{"compound": "antifluorite disodium oxide", "method": "optB88-vdW", "atomic volume [A^3/atom]": 14.1, "measured": "volume = 14.25 Å³/atom (diffraction)"}
{"compound": "CdCl2-type nickel diiodide", "method": "PBE0", "ε∞": 4.63}